First-principles data

At the r2SCAN meta-GGA level, wurtz-kesterite Ag₂ZnSiS₄ shows a volume of 21 Å³/atom.

According to DFT (PBEsol), tetragonal Mg₄HgO₅ in I4/m has a volume of 11 Å³/atom.

According to HSE06 hybrid DFT, orthorhombic MgHg₂Zn₃Te₆ in Pmm2 has a volume of 32 Å³/atom.

According to LAK, monoclinic Lu₂AlNbO₇ in Cm ((001) plane strained biaxially by +1.6%) has a volume of 15 Å³/atom.

According to r2SCAN meta-GGA, tetragonal Ta₂MnPd₉ in I4/mmm (remark: not the ground state) has a volume of 15 Å³/atom.

According to r2SCAN meta-GGA, rhombohedral Cu₃NbS₃Se in R3m has a volume of 21 Å³/atom.

At the vdW-DF3-opt2 level, triclinic C₆F₈O₄ in P1̄ shows a volume of 12 Å³/atom.

According to DFT (PBEsol), trigonal Cd₃ZnS₃Te in P3m1 (at a pressure of 4 GPa) has a volume of 24 Å³/atom.

At the PET-OMat-S+D3(BJ) (machine-learned potential) level, orthorhombic Li₆TaBiO₈ in Fmm2 (-3% strain applied along the [010] axis) shows a volume of 10 Å³/atom.

At the HISS level, orthorhombic Co₂NiRuAl₄ in Pmm2 (remark: doubtful) shows a volume of 12 Å³/atom.

Measurements on unstrained CuGaS2 (I-42d) find a volume of 18.75 Å³/atom (diffraction). At the DFT-LDA level, chalcopyrite CuGaS₂ ((110) plane strained biaxially by -3.6%) shows a volume of 17 Å³/atom.

According to vdW-DF-C09, trigonal LuZrSbO₆ in P312 has a volume of 13 Å³/atom.

According to EAM (force field), monoclinic Fe₃Ni in P2/m has a volume of 12 Å³/atom.

At the r2SCAN meta-GGA level, orthorhombic SnHg₂STe₂ in Imm2 shows a volume of 27 Å³/atom.

Measurements on unstrained SiC (P3m1) find a volume of 10.34 Å³/atom (diffraction). At the PET-OMAD-S (machine-learned potential) level, 33R-SiC ((101̄0) plane strained biaxially by -2.4%) shows a volume of 10 Å³/atom.

According to HSE06 hybrid DFT, AlRuNi2C in P4/mmm has a volume of 11 Å³/atom.

At the r2SCAN meta-GGA level, tetragonal CsK₂MnS₄ in I4̄2m shows a volume of 33 Å³/atom.

At the MACE-MPA-0 (machine-learned potential) level, MgY2O4 in Cmce shows a volume of 13 Å³/atom.

At the r2SCAN meta-GGA level, triclinic PbBiAsS₅ in P1̄ shows a volume of 26 Å³/atom.

According to HSE06 hybrid DFT, monoclinic AgHg₂GaS₂Se₂ in Cm has a volume of 26 Å³/atom.

Measurements on VCo3 (P6/mmm) find a volume of 11.21 Å³/atom (diffraction). At the PET-OMat-S (machine-learned potential) level, VCo3 in I4/mmm shows a volume of 11 Å³/atom.

At the r2SCAN meta-GGA level, tetragonal Ti₄TaC₅ in I4/m (at a pressure of 5 GPa) shows a volume of 10 Å³/atom.

At the r2SCAN meta-GGA level, monoclinic CoNiAuAgSn₄ in Cm shows a volume of 20 Å³/atom.

According to DFT-LDA, VWS2Se2 in P-3m1 (remark: doubtful) has a volume of 18 Å³/atom.

According to DFT (PBEsol), orthorhombic MoPd₂ in Immm has a volume of 15 Å³/atom.

According to DFT (PBEsol), monoclinic Sr₂BiNbO₆ in C2/m has a volume of 15 Å³/atom.

At the DFT (PBEsol) level, Ru5Al2 in R-3m shows a volume of 14 Å³/atom.

In experiments on AgAlSe2 (I-42d), the volume is 23.83 Å³/atom (diffraction). At the PET-OMat-S (machine-learned potential) level, orthorhombic AgAlSe₂ in Fdd2 shows a volume of 25 Å³/atom.

According to r2SCAN+rVV10, tetragonal CaNi₂Sb₂O₄Se₂ in I4/mmm has a volume of 16 Å³/atom.

According to DFT (PBEsol), tetragonal K₄Cd₄As₂BiSb in I4mm has a volume of 29 Å³/atom.

When H4FeO2Cl2 (C2/m) is measured, the volume is 12.06 Å³/atom (diffraction). According to r2SCAN meta-GGA, monoclinic H₄FeO₂Cl₂ in C2/m has a volume of 12 Å³/atom.

At the DFT (PBEsol) level, monoclinic Cd₂SnGeP₄ in C2 shows a volume of 24 Å³/atom.